Computed values

Crystal; Space group; Case; Method; Remark; Result; lab value
Co6GaAl5; Cmmm, orthorhombic; -; DFT-PBEsol; -; incompressibility 196 GPa; -
BaPt2Al2; P4/nmm; (100) surface, 4.4 Å film; rev-vdW-DF2; -; E_vac − EF 3.27 eV; -
ordered Ta0.5Nb2.5VC2; Pm, monoclinic; -; hybrid DFT (HSE06); -; electronic density of states near the Fermi level (within about 0.4 eV) 0.293 states/eV per atom; -
Ag7Cu3; P4mm, tetragonal; -; DFT-PBEsol; -; formation energy 0.05 eV/atom; -
ordered NbWS2.5Se1.5; P1, triclinic; -; HISS+SOC; -; electronic density of states near the Fermi level (within about 0.4 eV) 0.249 states/eV per atom; -
ordered Cs0.75Rb0.25CO; Amm2, orthorhombic; -; revTPSS; doubtful: it includes the strain energy of another functional's geometry; formation energy -0.85 eV/atom; -
AuPb3; I-42m, tetragonal; (100) facet, 9.0 Å slab; DFT (r2SCAN); -; electronic density of states near the Fermi level (within about 0.2 eV) 0.496 states/eV per atom; -
MgCoO3; R-3, rhombohedral; (0001) facet, 13.5 Å slab; hybrid DFT (HSE06); -; net spin moment 0.20 Bohr magnetons per atom; -
GaAl2PSb2; P3m1, trigonal; Zn dopant on an Al site (Zn(Al)) (next to 4 Sb), 1-in-18 replacement; N12; doubtful: it includes the strain energy of another functional's geometry; energy of substitution 0.31 eV; -
sillimanite (Al2SiO5); Pnma; -; DFT (r2SCAN); -; formation energy -3.20 eV/atom; formation enthalpy = -2587.8 kJ/mol (sillimanite, 298 K)
ScIn2Te4; C2/m, monoclinic; -; DFT (LDA); -; electronic density of states near the Fermi level (within about 0.4 eV) 0.455 states/eV per atom; -
MgAgSn; I4/mmm, tetragonal; Au dopant on an Ag site (Au(Ag)), 1-in-10 replacement; DFT-PBEsol; -; electronic density of states near the Fermi level (within about 0.4 eV) 0.365 states/eV per atom; -
6R-TaSe2; R3m, rhombohedral; I dopant on a Se site (I(Se)) (site 3 of 4), 1-in-16 replacement; r2SCAN+D3(BJ); -; "unit-cell edge length a 3.479 Å; lattice parameter c 38.48 Å; ⟨d⟩ from the doped site to its 3 NNs 2.858 Å; relative change in mean atomic volume 2.432 %"; -
Zr8In2C3N3; P-3m1, trigonal; neutral C monovacancy (V(C)) (site 2 of 2), calculated in a cell of 48 atoms; DFT (r2SCAN); -; electronic density of states near the Fermi level (within about 0.4 eV) 0.316 states/eV per atom; -
Hf5TiN6; P-6m2; Zr substituting for Hf (site 3 of 3), 1 in 20; DFT (r2SCAN); doubtful; energy of substitution -0.04 eV; -
Co5NiS8; I-4m2; neutral Ni-on-S antisite (next to 3 Co and 1 Ni), 28-atom cell; DFT-PBEsol; -; electronic density of states near the Fermi level (within about 0.4 eV) 0.771 states/eV per atom; -
Co2Ni3As2; -; (010) film, about 11 Å thick (on the ordered crystal's own axes), with Mn for the outermost Co; PBEsol+DMFT; -; calculated Eg 0.00 eV; -
Ca4IrPt; C2/c; (001) surface, 10.5 Å film; DFT (LDA); doubtful: it includes the strain energy of another functional's geometry; surface energy per unit area 1.15 J m⁻²; -
Ba2Sc2O5; Ima2, orthorhombic; -; r2SCAN+D3(BJ); -; "calculated largest energy gap near the Fermi level 3.214 eV; calculated gap between the highest occupied and lowest unoccupied levels 3.214 eV"; -
SrAu2Zn2; P4/nmm, tetragonal; -; PET-OMat-S (machine-learned potential); -; average volume per atom 22.1 Å^3/atom; -
Sr2PtZn; P21/m, monoclinic; (100) facet, 17.3 Å slab; r2SCAN+SOC; -; calculated Eg 0.00 eV; -
PdSeO3; -; freestanding sheet; AM05; -; electron affinity (EA) 4.38 eV; -
Pb6Se5Te; P-3m1, trigonal; -; hybrid DFT (HSE06); -; calculated Eg 0.87 eV; -
CaIrGa3; I4mm, tetragonal; (100) facet, 4.2 Å slab; DFT-PBEsol; -; surface energy per unit area 1.06 J m⁻²; -
Sr2Si; Pnma; -; rSCAN; doubtful: it includes the strain energy of another functional's geometry; formation energy -0.45 eV/atom; formation enthalpy = -119.1 kJ/mol (powder, 298 K, Knudsen effusion mass spectrometry and weight loss)
FeNi5P; P4/mmm, tetragonal; -; hybrid DFT (HSE06); -; net spin moment 0.74 Bohr magnetons per atom; -
MnCo5Ga2; I4/mmm, tetragonal; (100) facet, 10.0 Å slab; hybrid DFT (HSE06); doubtful: it includes the strain energy of another functional's geometry; surface energy per unit area 1.47 J m⁻²; -
Sc6C2Bi3; I4/mmm, tetragonal; (101) facet, 13.0 Å slab; hybrid DFT (HSE06); -; calculated Eg 0.00 eV; -
ordered Ga0.875Al0.125P0.5As0.5; R3m, rhombohedral; neutral Al-on-As antisite defect (Al(As)) (site 1 of 4), calculated in a cell of 48 atoms; DFT (r2SCAN); -; "average outward displacement of the defect's nearest neighbors 0.032 Å; largest displacement of a host atom 0.087 Å"; -
PdCoO2 delafossite; -; -; r2SCAN-L; -; electronic density of states near the Fermi level (within about 0.4 eV) 0.227 states/eV per atom; -
NaAg3S2; Fd-3m; -; r2SCANh; -; "calculated largest energy gap near the Fermi level 1.905 eV; calculated gap between the highest occupied and lowest unoccupied levels 1.905 eV"; -
CaV2O6; C2/c, monoclinic; (110) facet, 14.0 Å slab; DFT (r2SCAN); -; ionization potential 7.09 eV; -